r2SCAN+rVV10 run on C5HBrClN3S (P21/c) finished: volume = 15 Å³ per atom; vs measured: volume = 15.42 Å³/atom (200 K, diffraction)
r²SCAN run on hexagonal Nd1 Zn5 (P6/mmm, #191) finished: plasma frequency = 4.54 eV, rms Fermi velocity = 6.45 ×10⁵ m/s, resistivity times mean free path = 16.3 ×10⁻¹⁶ Ω m², lowest plasma frequency = 4.25 eV, highest plasma frequency = 5.06 eV, resistivity times mean free path along best axis = 13.9 ×10⁻¹⁶ Ω m²
r²SCAN run on tetragonal Au1 Pd1 Zr2 (P4/mmm, #123) finished: resistivity times mean free path along worst axis = 7.50 ×10⁻¹⁶ Ω m²
r²SCAN run on rhombohedral Fe8 Sn1 Zr3 (R3m, #160) finished: mean Bader charge (Zr) = 1.36 e, mean Bader charge (Fe) = -0.47 e, mean Bader charge (Sn) = -0.30 e
r²SCAN run on AgZn3Al3 (P63/m) finished: plasma frequency = 7.37 eV, rms Fermi velocity = 9.38 ×10⁵ m/s, resistivity times mean free path = 9.26 ×10⁻¹⁶ Ω m², lowest plasma frequency = 6.76 eV, highest plasma frequency = 8.46 eV, resistivity times mean free path along best axis = 7.34 ×10⁻¹⁶ Ω m²
r2SCAN+U run on tetragonal Ni1 O6 Ru1 Sr2 (P4/mnc, #128) finished: site moments (Ni) = 1.72 μB, site moments (Ru) = 1.11 μB
r²SCAN run on tetragonal Ba1 In1 Pd2 Sn1 (P4/nmm, #129) finished: formation energy = -0.7 eV per atom
r2SCAN+rVV10 run on tetragonal Rb2 Se4 Sn1 Zn1 (I-42m, #121) finished: field gradient Vzz (Rb) = 5.82 ×10²¹ V/m², field gradient's asymmetry (Rb) = 0.10, quadrupole coupling size (Rb) = 18.8 MHz, highest NQR line (Rb) = 9.41 MHz, field gradient Vzz (Zn) = -1.69 ×10²¹ V/m², field gradient's asymmetry (Zn) = 0.00
HSE06 run on Cs3CuTeS9 (Cmce) finished: calculated band gap = 2.4 eV
r2SCAN with spin–orbit coupling run on tetragonal Bi1 Cr2 Na1 O8 (I-4m2, #119) finished: valence spin splitting = 0.00 meV, conduction spin splitting = 8 meV
r²SCAN run on monoclinic Al7 Au4 La3 (C2/m, #12) finished: mean Bader charge (La) = 1.46 e, mean Bader charge (Au) = -2.62 e, mean Bader charge (Al) = 0.87 e
r²SCAN run on tetragonal MnGa2Se4 (manganese selenogallate) (I-42m, #121) finished: field gradient Vzz (Mn) = -2.00 ×10²¹ V/m², field gradient's asymmetry (Mn) = 0.00, quadrupole coupling size (Mn) = 15.9 MHz, highest NQR line (Mn) = 4.78 MHz, field gradient Vzz (Ga) = 0.25 ×10²¹ V/m², field gradient's asymmetry (Ga) = 0.00
r2SCAN+rVV10 run on monoclinic Cr2 Mn1 Te6 (C2/m, #12) finished: electrons per atom (filled shells, Mn 3d) = 5.5, band centre from the Fermi level (filled shells, Mn 3d) = -3.26 eV, electrons per atom (filled shells, Cr 3d) = 4.9, band centre from the Fermi level (filled shells, Cr 3d) = -1.90 eV, electrons per atom (filled shells, Te 5s) = 1.9, band centre from the Fermi level (filled shells, Te 5s) = -11.02 eV
r2SCAN+rVV10 run on orthorhombic Bi2 Ru1 Y5 (Pnma, #62) finished: nearest neighbours (Y–Ru) = 2.73 Å, nearest neighbours (Y–Bi) = 3.17 Å
r2SCAN+U+rVV10 run on monoclinic Ca1 Cr1 Cs2 I6 (C2/m, #12) finished: nearest neighbours (Cr–I) = 2.80 Å, nearest neighbours (Ca–I) = 3.07 Å, nearest neighbours (Cs–I) = 3.93 Å
r²SCAN run on orthorhombic Pt5 Ta1 (Cmmm, #65) finished: plasma frequency = 4.50 eV, rms Fermi velocity = 4.25 ×10⁵ m/s, resistivity times mean free path = 11.4 ×10⁻¹⁶ Ω m², lowest plasma frequency = 3.61 eV, highest plasma frequency = 4.94 eV, resistivity times mean free path along best axis = 9.87 ×10⁻¹⁶ Ω m²
r2SCAN+rVV10 shifted to the HSE06 gap run on triclinic C14H12O2S2 (P-1, #2) finished: refractive index at 589 nm (at 8° from b) = 1.79, refractive index at 589 nm (at 18° from c) = 1.90, refractive index at 589 nm (at 39° from a) = 2.04
r2SCAN+U run on rutile-type manganous fluoride finished: bulk modulus = 94 GPa; vs measured: bulk modulus = 89.44 GPa (rutile, 293 K, adiabatic, Hill average of single-crystal constants, pulse ultrasonic)
r2SCAN+U shifted to the HSE06 gap run on triclinic Mo2 O12 P3 Sr1 (P-1, #2) finished: refractive index at 589 nm (at 48° from b) = 1.76, refractive index at 589 nm (at 17° from a) = 1.80, refractive index at 589 nm (at 20° from c) = 1.88
r²SCAN run on cubic Sn1 Zr3 (Pm-3m, #221) finished: plasma frequency = 4.04 eV, rms Fermi velocity = 3.81 ×10⁵ m/s, resistivity times mean free path = 12.2 ×10⁻¹⁶ Ω m²
r²SCAN run on Ca2RhIr3 (R-3m) finished: field gradient Vzz (Ca) = -0.20 ×10²¹ V/m², field gradient's asymmetry (Ca) = 0.00, quadrupole coupling size (Ca) = 0.195 MHz, highest NQR line (Ca) = 0.042 MHz, field gradient Vzz (Rh) = -5.37 ×10²¹ V/m², field gradient's asymmetry (Rh) = 0.00
HSE06 run on tetragonal Ca1 F5 Sr1 (P4/mmm, #123) finished: calculated band gap = 0.9 eV
HSE06 run on rhombohedral Ir1 O3 Tl1 (R-3, #148) finished: sizes of the largest moments within atomic spheres (Ir) = 0.63 μB
r²SCAN run on orthorhombic Li1 O4 Pb1 Sc1 (Imma, #74) finished: nearest neighbours (Li–O) = 2.08 Å, nearest neighbours (Sc–O) = 2.12 Å, nearest neighbours (Pb–O) = 2.17 Å
HSE06 run on orthorhombic Ce4CmO9 (Imm2, #44) finished: sizes of the largest moments within atomic spheres (Cm) = 6.32 μB, sizes of the largest moments within atomic spheres (Ce) = 0.51 μB
r²SCAN run on tetragonal Fe2 Mo1 Ta3 (P4/mmm, #123) finished: mean interband ε2 from 800 to 2500 nm = 44
r²SCAN run on Sc4In3Sn (Pmma) finished: electrons per atom (filled shells, Sn 5s) = 1.4, band centre from the Fermi level (filled shells, Sn 5s) = -7.86 eV, electrons per atom (filled shells, Sn 5p) = 3.0, band centre from the Fermi level (filled shells, Sn 5p) = -3.02 eV
r²SCAN run on Rb3Dy2TmO6 (C2/m) finished: nearest neighbours (Tm–O) = 2.27 Å, nearest neighbours (Dy–O) = 2.31 Å, nearest neighbours (Rb–O) = 2.90 Å
r²SCAN run on trigonal Ga2 Rh4 Sc3 (P-3m1, #164) finished: mean interband ε2 from 800 to 2500 nm = 29
r²SCAN run on tetragonal Cu3 Nb1 Zn2 (P4/mmm, #123) finished: nearest neighbours (Cu–Zn) = 2.52 Å, nearest neighbours (Nb–Cu) = 2.75 Å
r²SCAN run on Y2SnSi (Amm2) finished: absorption of a small sphere in water (400 to 700 nm) = 12 μm²/μm³, absorption of a small sphere in water (700 to 1350 nm) = 7.7 μm²/μm³
r²SCAN run on hexagonal Co6 Ge6 Lu1 (P6/mmm, #191) finished: permittivity at 633 nm (ε1) = 6.5, permittivity at 633 nm (ε2) = 15